Benchmark for PbMnO(BO3) (Pnma)

Volume: calculated: DFT-r2SCAN 12.42 Å³/atom; r2SCAN+U+rVV10 12.15 Å³/atom; DFT-PBEsol 12.07 Å³/atom; r2SCAN+U 12.49 Å³/atom | experiment: 12.16 Å³/atom (diffraction); 12.30 Å³/atom (299 K, diffraction)